| Crystal | Symmetry | System | Theory | Remark | Result | lab value |
|---|---|---|---|---|---|---|
| InGa2N2As | Imm2 | - | PET-MAD-S 1.6 (machine-learned potential) | - | shear modulus (Hill average) 42.95 GPa; Young's modulus (Hill average) 114.8 GPa; Poisson's ratio (Hill average) 0.337; Vickers hardness (empirical estimate) 6.485 GPa; longitudinal speed of sound in a polycrystal 5.306 km/s; transverse speed of sound in a polycrystal 2.633 km/s | - |
| L12 NiAu3 | - | - | EAM (force field) | - | shear modulus (Hill average) 38.74 GPa; Young's modulus (Hill average) 107.8 GPa; elastic constant C11 193.6 GPa; elastic constant C12 149.8 GPa; elastic constant C44 56.78 GPa; Poisson's ratio (Hill average) 0.391 | - |
| SrFe2TiO6 | P4/mmm | - | CHGNet 0.3.0 (machine-learned potential) | - | shear modulus (Hill average) 72.59 GPa; Young's modulus (Hill average) 192.3 GPa; elastic constant C11 291.4 GPa; elastic constant C12 146.9 GPa; elastic constant C13 112.0 GPa; elastic constant C33 321.7 GPa | - |
| wurtzite ZnS | P63mc | - | CHGNet 0.3.0 (machine-learned potential) | - | shear modulus (Hill average) 22.48 GPa; Young's modulus (Hill average) 60.68 GPa; elastic constant C11 100.3 GPa; elastic constant C12 48.64 GPa; elastic constant C13 49.69 GPa; elastic constant C33 109.4 GPa | shear modulus 33.3 GPa (single crystal), Young's modulus 87.3 GPa (single crystal), C11 131.2 GPa, C12 66.3 GPa, C13 45 GPa (wurtzite (2H), single crystal, 298 K), C33 138 GPa (single crystal, ultrasonic) |
| 2H-gallium antimonide | - | - | MACE-MPA-0 (machine-learned potential) | - | shear modulus (Hill average) 26.51 GPa; Young's modulus (Hill average) 67.51 GPa; elastic constant C11 86.04 GPa; elastic constant C12 35.66 GPa; elastic constant C13 24.97 GPa; elastic constant C33 103.7 GPa | GaSb (cubic, F-43m): Young's modulus 76 GPa (298 K); GaSb (phase not stated): shear modulus 34.2 GPa (isotropic average) |
| CdZn5Te6 | P3m1 | - | PET-OMAD-S (machine-learned potential) | - | shear modulus (Hill average) 21.16 GPa; Young's modulus (Hill average) 54.96 GPa; elastic constant C11 73.37 GPa; elastic constant C12 33.70 GPa; elastic constant C13 25.99 GPa; elastic constant C33 92.27 GPa | - |
| lead(II) sulfide | Fm-3m | on the lattice of PbSe | rev-vdW-DF2 | - | shear modulus (Hill average) 25.78 GPa; Young's modulus (Hill average) 62.18 GPa; elastic constant C11 85.39 GPa; elastic constant C12 10.18 GPa; elastic constant C44 19.94 GPa | unstrained PbS (Fm-3m): Young's modulus 70.2 GPa (300 K, ultrasonic pulse-echo), C44 23 GPa (300 K); unstrained PbS (cubic, Fm-3m): shear modulus 33 GPa (293 K, polycrystal average from single-crystal data); unstrained PbS (galena, Fm-3m): C12 28.9 GPa (298 K); unstrained PbS (rock salt, Fm-3m): C11 126.1 GPa (300 K) |
| Ta5HfC6 | P-3m1 | - | PET-MAD-S 1.6 (machine-learned potential) | - | shear modulus (Hill average) 144.5 GPa; Young's modulus (Hill average) 364.0 GPa; elastic constant C11 439.3 GPa; elastic constant C12 135.8 GPa; elastic constant C13 186.9 GPa; elastic constant C33 369.8 GPa | - |
| Sc2YAlN4 | P4/mmm | - | DFT-PBEsol | - | shear modulus (Hill average) 144.3 GPa; Young's modulus (Hill average) 346.6 GPa; elastic constant C11 377.7 GPa; elastic constant C12 73.36 GPa; elastic constant C13 110.0 GPa; elastic constant C33 399.3 GPa | - |
| LuScSi2O7 | C2/c | C2 order with 33% unlike pairs | SevenNet-0 (machine-learned potential) | - | shear modulus (Hill average) 64.36 GPa; Young's modulus (Hill average) 169.1 GPa; highest zone-centre vibration of the computed cell 1092 cm⁻¹; Poisson's ratio (Hill average) 0.314; longitudinal speed of sound in a polycrystal 7.056 km/s; transverse speed of sound in a polycrystal 3.674 km/s | - |
| Ni3SO6 | R3 | - | PET-OMat-S (machine-learned potential) | - | shear modulus (Hill average) 81.10 GPa; Young's modulus (Hill average) 207.6 GPa; elastic constant C11 312.7 GPa; elastic constant C12 126.9 GPa; elastic constant C13 77.61 GPa; elastic constant C33 248.0 GPa | - |
| Cd3STe2 | I-4m2 | - | MACE-MPA-0 (machine-learned potential) | - | shear modulus (Hill average) 13.20 GPa; Young's modulus (Hill average) 35.55 GPa; elastic constant C11 61.44 GPa; elastic constant C12 20.38 GPa; elastic constant C13 33.50 GPa; elastic constant C33 49.95 GPa | - |
| MoFeCo3Cu3 | P-4m2 | - | MACE-MPA-0 (machine-learned potential) | - | shear modulus (Hill average) 77.95 GPa; Young's modulus (Hill average) 202.9 GPa; elastic constant C11 236.1 GPa; elastic constant C12 140.5 GPa; elastic constant C13 137.5 GPa; elastic constant C33 231.2 GPa | - |
| Al4P2AsSb | R3m | - | MACE-MPA-0 (machine-learned potential) | - | shear modulus (Hill average) 34.13 GPa; Young's modulus (Hill average) 89.56 GPa; elastic constant C11 132.3 GPa; elastic constant C12 56.07 GPa; elastic constant C13 49.44 GPa; elastic constant C33 139.9 GPa | - |
| Cu3Au-type Pt3Zn | - | - | MACE-MPA-0 (machine-learned potential) | - | shear modulus (Hill average) 65.32 GPa; Young's modulus (Hill average) 176.8 GPa; elastic constant C11 253.8 GPa; elastic constant C12 175.0 GPa; elastic constant C44 91.65 GPa; Poisson's ratio (Hill average) 0.353 | - |
| Pb2TiNbO6 | Amm2 | - | MACE-MPA-0 (machine-learned potential) | doubtful: it relaxed to a cell whose proportions differ from the given one's by over 8% | shear modulus (Hill average) 36.89 GPa; Young's modulus (Hill average) 97.20 GPa; Poisson's ratio (Hill average) 0.317; longitudinal speed of sound in a polycrystal 4.285 km/s; transverse speed of sound in a polycrystal 2.216 km/s; elastic Debye temperature 303.6 K | - |
| Ga2PSb | P-4m2 | on the lattice of In2PSb | DFT-PBEsol | doubtful | shear modulus (Hill average) 26.07 GPa; Young's modulus (Hill average) 53.92 GPa; elastic constant C11 55.15 GPa; elastic constant C12 -0.89 GPa; elastic constant C13 3.00 GPa; elastic constant C33 53.18 GPa | - |
| Cu4In3ScO8 | C2/m | - | MACE-MPA-0+D3(BJ) (machine-learned potential) | - | shear modulus (Hill average) 34.26 GPa; Young's modulus (Hill average) 94.07 GPa; Poisson's ratio (Hill average) 0.373; longitudinal speed of sound in a polycrystal 5.381 km/s; transverse speed of sound in a polycrystal 2.423 km/s; elastic Debye temperature 339.9 K | - |
| NbV4MoC6 | P-6m2 | - | PET-OMat-S (machine-learned potential) | - | shear modulus (Hill average) 153.5 GPa; Young's modulus (Hill average) 395.2 GPa; elastic constant C11 517.5 GPa; elastic constant C12 180.5 GPa; elastic constant C13 169.0 GPa; elastic constant C33 743.3 GPa | - |
| tungsten(VI) oxide | Pm-3m | - | MACE-MPA-0 (machine-learned potential) | - | shear modulus (Hill average) 112.7 GPa; Young's modulus (Hill average) 286.3 GPa; energy relative to the P4/ncc structure 1.65 meV/atom; Poisson's ratio (Hill average) 0.271; longitudinal speed of sound in a polycrystal 7.321 km/s; transverse speed of sound in a polycrystal 4.105 km/s | - |
| Ba2SrZr3O9 | Pmm2 | - | MACE-MPA-0 (machine-learned potential) | - | shear modulus (Hill average) 78.68 GPa; Young's modulus (Hill average) 199.9 GPa; Poisson's ratio (Hill average) 0.271; longitudinal speed of sound in a polycrystal 6.644 km/s; transverse speed of sound in a polycrystal 3.726 km/s; elastic Debye temperature 498.0 K | - |
| aluminum nitride | P-6m2 | - | rVV10 | - | shear modulus (Hill average) 47.76 GPa; Young's modulus (Hill average) 122.1 GPa; elastic constant C11 403.1 GPa; elastic constant C12 234.5 GPa; elastic constant C13 21.27 GPa | AlN (P63mc): shear modulus 130.8 GPa, Young's modulus 300 GPa (technical ceramic, density 3.0 g/cm3) |
| zinc indium selenide | I-4 | - | PET-OMAD-S (machine-learned potential) | - | shear modulus (Hill average) 17.89 GPa; Young's modulus (Hill average) 45.47 GPa; elastic constant C11 46.32 GPa; elastic constant C12 27.46 GPa; elastic constant C13 25.35 GPa; elastic constant C33 48.13 GPa | - |
| PbBi6Se10 | R-3m | - | PET-OMat-S+D3(BJ) (machine-learned potential) | - | shear modulus (Hill average) 20.02 GPa; Young's modulus (Hill average) 51.39 GPa; elastic constant C11 77.06 GPa; elastic constant C12 24.44 GPa; elastic constant C13 27.50 GPa; elastic constant C33 49.51 GPa | - |
| GeSSe | P3m1 | - | DFT (LDA) | - | shear modulus (Hill average) 20.77 GPa; Young's modulus (Hill average) 53.80 GPa; elastic constant C11 121.9 GPa; elastic constant C12 48.99 GPa; elastic constant C13 26.95 GPa; elastic constant C33 34.72 GPa | - |
| Na2AgAl3O6 | C2/c | - | DFT-PBEsol | - | shear modulus (Hill average) 70.69 GPa; Young's modulus (Hill average) 182.7 GPa; highest zone-centre vibration of the computed cell 649.3 cm⁻¹; energy relative to the C2/m order with 67% unlike pairs -7.281 meV/atom; Poisson's ratio (Hill average) 0.292; longitudinal speed of sound in a polycrystal 7.208 km/s | - |
| Al5P2As3 | R3m | - | GFN1-xTB (tight binding) | - | shear modulus (Hill average) 31.96 GPa; Young's modulus (Hill average) 82.98 GPa; elastic constant C11 119.4 GPa; elastic constant C12 47.84 GPa; elastic constant C13 38.99 GPa; elastic constant C33 126.8 GPa | - |
| WCrO6 | P4/mmm | - | PET-OMat-S (machine-learned potential) | - | shear modulus (Hill average) 98.56 GPa; Young's modulus (Hill average) 239.9 GPa; elastic constant C11 441.5 GPa; elastic constant C12 15.34 GPa; elastic constant C13 0.80 GPa; elastic constant C33 361.8 GPa | - |
| Ag3NbS4 | P-43m | - | PET-MAD-S 1.6 (machine-learned potential) | - | shear modulus (Hill average) 14.49 GPa; Young's modulus (Hill average) 35.55 GPa; elastic constant C11 52.03 GPa; elastic constant C12 6.57 GPa; elastic constant C44 10.63 GPa; Poisson's ratio (Hill average) 0.227 | - |
| Na6Cl5I | Cmmm | - | PET-MAD-S 1.6 (machine-learned potential) | - | shear modulus (Hill average) 14.47 GPa; Young's modulus (Hill average) 36.43 GPa | - |
| Fe3Co2Ni | P-3m1 | - | EAM (force field) | - | shear modulus (Hill average) 59.23 GPa; Young's modulus (Hill average) 158.9 GPa; elastic constant C11 294.2 GPa; elastic constant C12 120.9 GPa; elastic constant C13 86.87 GPa; elastic constant C33 330.0 GPa | - |
| MgCdZn2Te4 | Cm | - | SevenNet-0 (machine-learned potential) | - | shear modulus (Hill average) 12.43 GPa; Young's modulus (Hill average) 33.65 GPa; Poisson's ratio (Hill average) 0.354; longitudinal speed of sound in a polycrystal 3.318 km/s; transverse speed of sound in a polycrystal 1.578 km/s; elastic Debye temperature 165.9 K | - |